Calculated properties

Sb4S3SeTe2, neutral Te vacancy (VTe) (6-fold site) in a sheet, 20-atom cell, from the pure elements | MACE-MPA-0 (machine-learned potential) | defect formation energy 1.14 eV
Si7C (space group P-43m) | PBE | unit-cell parameter a 5.194 Å
HgAc4LiGe2 (space group R-3m) | WC | mean density of states in a window of roughly ±0.4 eV centred on E_F 0.894 states/eV per atom
ZnCdO2 (space group R3m) | LDA | unit-cell parameter a 3.311 Å | c 16.85 Å | density ρ 6.532 g/cc | ⟨d_NN⟩ 1.990 Å | shortest interatomic contact 1.911 Å
BiIn (space group P4/nmm), under +0.5% of biaxial strain in the (001) plane | PBE | unit-cell parameter a 4.995 Å | c 4.999 Å [experiment: unstrained BiIn (tetragonal P4/nmm): a = 5.01 Å (powder XRD refinement)]
Hg5Se2Te3 (space group R3m), (11-20) surface plane, 4.5 Å film | PBEsol | calculated energy band gap 1.19 eV
rutile CrO2, (001) surface plane, 7.2 Å film | PET-OMat-S (machine-learned potential) | surface formation energy 1.34 J/m2
c-Si | rSCAN | compression modulus 97 GPa [experiment: bulk modulus = 97.83 GPa (diamond, single crystal, from stiffness constants)]
CdCr6Ge (space group Pm-3) | PBE | mean density of states in a window of roughly ±0.4 eV centred on E_F 0.738 states/eV per atom
CoRuGeSi (space group P21), (001) surface plane, 9.4 Å film | PBEsol | total magnetic moment per atom 0.21 μB/atom
SnMg4GeSi2N8 (space group P1) | SevenNet-0 (machine-learned potential) | polycrystalline shear wave velocity 4.417 km/s | Debye temperature from elastic constants 640.5 K
Co3Ti3GeSi2 (space group P31m), neutral Ti vacancy (VTi), 27-atom cell, from the pure elements | rSCAN (remark: doubtful: it includes the strain energy of another functional's geometry) | defect formation energy 3.18 eV